{"compound": "CdIn2GeN4", "space_group": "I-42m, No. 121", "method": "PBEsol", "remark": "without LO-TO splitting", "highest zone-center phonon [cm⁻¹]": 688}
{"compound": "IrCoNi2Si2", "space_group": "P4mm, No. 99", "method": "PBEsol", "remark": "without LO-TO splitting", "highest zone-center phonon [cm⁻¹]": 481}
{"compound": "ordered Cd0.6Zn0.4Se0.4Te0.6", "space_group": "R3m, No. 160", "system": "-1.5% (0001) biaxial strain", "method": "PBEsol", "remark": "without LO-TO splitting", "highest zone-center phonon [cm⁻¹]": 221}
{"compound": "Sr2MgSb2", "space_group": "Cmc21, No. 36", "system": "-2.4% strain along the [001] axis, no transverse cell relaxation", "method": "HSE06", "remark": "without LO-TO splitting", "highest zone-center phonon [cm⁻¹]": 257}
{"compound": "Ti3C2Ta", "space_group": "P63/mmc, No. 194", "method": "SevenNet-0 (machine-learned potential)", "remark": "without LO-TO splitting", "highest zone-center phonon [cm⁻¹]": 663}
{"compound": "CoRh7", "space_group": "Fm-3m, No. 225", "method": "PBEsol", "remark": "not the ground state; without LO-TO splitting", "highest zone-center phonon [cm⁻¹]": 263}
{"compound": "LaYRu2Co2B4", "space_group": "C222, No. 21", "system": "[100] axis strained uniaxially by -0.75%", "method": "r2SCAN", "remark": "without LO-TO splitting", "highest zone-center phonon [cm⁻¹]": 732}
{"compound": "RbTlIn2Cl4", "space_group": "P2/m", "method": "PBEsol", "remark": "without LO-TO splitting", "highest zone-center phonon [cm⁻¹]": 150}
{"compound": "B2PAs", "space_group": "Pmc21, No. 26", "system": "+2.4% biaxial (001) strain at constant perpendicular cell length", "method": "PBEsol", "remark": "without LO-TO splitting", "highest zone-center phonon [cm⁻¹]": 742}
{"compound": "Sc2InO", "space_group": "R-3m, No. 166", "method": "HSE06", "remark": "without LO-TO splitting", "highest zone-center phonon [cm⁻¹]": 427}
{"compound": "KRbIn2As2O", "space_group": "Cm, No. 8", "system": "[010], [100] shear strain component = +1.5%", "method": "PBEsol", "remark": "without LO-TO splitting", "highest zone-center phonon [cm⁻¹]": 563}
{"compound": "Ca2Pd3Al", "space_group": "R-3m", "method": "HSE06", "remark": "without LO-TO splitting", "highest zone-center phonon [cm⁻¹]": 279}
{"compound": "W", "space_group": "Pm-3n", "system": "+1% uniaxial strain along [110]", "method": "BEEF-vdW", "remark": "without LO-TO splitting", "highest zone-center phonon [cm⁻¹]": 246}
{"compound": "SrMn2As2", "space_group": "P-3m1, No. 164", "system": "using the SrMn2P2 cell parameters", "method": "PET-OMat-S (machine-learned potential)", "remark": "without LO-TO splitting", "highest zone-center phonon [cm⁻¹]": 337}
{"compound": "Cd3BeS2Se2", "space_group": "R3m, No. 160", "method": "PET-OMat-S (machine-learned potential)", "remark": "without LO-TO splitting", "highest zone-center phonon [cm⁻¹]": 575}
{"compound": "ZrAl7", "space_group": "Fm-3m, No. 225", "method": "HSEsol", "remark": "without LO-TO splitting", "highest zone-center phonon [cm⁻¹]": 353}
{"compound": "Zr4CoPd", "space_group": "P4/mmm", "method": "HSE06", "remark": "without LO-TO splitting", "highest zone-center phonon [cm⁻¹]": 226}
{"compound": "FeB", "space_group": "P-6m2", "system": "+1.5% biaxial strain in the (11-20) plane", "method": "LDA", "remark": "without LO-TO splitting", "highest zone-center phonon [cm⁻¹]": 633}
{"compound": "Ba2LaNbO6", "space_group": "C2/m, No. 12", "system": "[100] axis strained uniaxially by +2%", "method": "HSE06", "remark": "without LO-TO splitting", "highest zone-center phonon [cm⁻¹]": 775}
{"compound": "L12 Fe3Pt", "space_group": "Pm-3m", "method": "EAM (force field)", "remark": "without LO-TO splitting", "highest zone-center phonon [cm⁻¹]": 262}
{"compound": "Ba2AlBiO6", "space_group": "Fm-3m", "method": "LDA", "remark": "without LO-TO splitting", "highest zone-center phonon [cm⁻¹]": 688}
{"compound": "LaNiCuSi", "space_group": "P63mc, No. 186", "method": "PET-OMat-S (machine-learned potential)", "remark": "without LO-TO splitting", "highest zone-center phonon [cm⁻¹]": 334}
{"compound": "zinc-blende InSb", "space_group": "F-43m", "system": "at 2 GPa", "method": "r2SCAN", "remark": "without LO-TO splitting", "highest zone-center phonon [cm⁻¹]": 185, "experiment": "InSb (zincblende, F-43m) at ambient pressure: highest zone-centre phonon = 179.6 cm⁻¹ (300 K, polarized micro-Raman)"}
{"compound": "AlB2-type CaSi2", "method": "PBEsol", "remark": "without LO-TO splitting", "highest zone-center phonon [cm⁻¹]": 426, "experiment": "CaSi2 (layered Zintl phase, R-3m): highest zone-centre phonon = 415 cm⁻¹ (powder, Raman spectroscopy)"}
{"compound": "NbS", "space_group": "P-6m2", "system": "+1% biaxial strain in the (10-10) plane", "method": "PBEsol", "remark": "without LO-TO splitting", "highest zone-center phonon [cm⁻¹]": 364}
{"compound": "LiCdBO3", "space_group": "P-1, No. 2", "method": "r2SCAN", "remark": "without LO-TO splitting", "highest zone-center phonon [cm⁻¹]": 1265}
{"compound": "Nb4AsP3", "space_group": "Pmm2", "method": "r2SCAN", "remark": "without LO-TO splitting", "highest zone-center phonon [cm⁻¹]": 384}
{"compound": "Sc2Se3", "space_group": "Pnma", "system": "+1.5% biaxial strain in the (001) plane", "method": "r2SCAN", "remark": "without LO-TO splitting", "highest zone-center phonon [cm⁻¹]": 272}
{"compound": "K2SrIn", "space_group": "P4/mmm, No. 123", "method": "HSE06", "remark": "without LO-TO splitting", "highest zone-center phonon [cm⁻¹]": 97}
{"compound": "SrAuF5", "space_group": "P-1, No. 2", "system": "using the CaAuF5 cell parameters", "method": "r2SCAN", "remark": "without LO-TO splitting", "highest zone-center phonon [cm⁻¹]": 610}
{"compound": "Mo2TiSi3", "space_group": "Amm2, No. 38", "system": "[010] axis strained uniaxially by -1.5%", "method": "PBEsol", "remark": "without LO-TO splitting", "highest zone-center phonon [cm⁻¹]": 395}
{"compound": "AgRu7", "space_group": "P4/mmm, No. 123", "method": "r2SCAN", "remark": "without LO-TO splitting", "highest zone-center phonon [cm⁻¹]": 240}